bcc W by AM05 → volume per atom 15.7 A^3/atom; vs experiment: volume 15.85 Å³/atom (diffraction)
ordered Ta₀.₅Nb₀.₅W in Pm, monoclinic by SCAN → computed electronic band gap 0.00 eV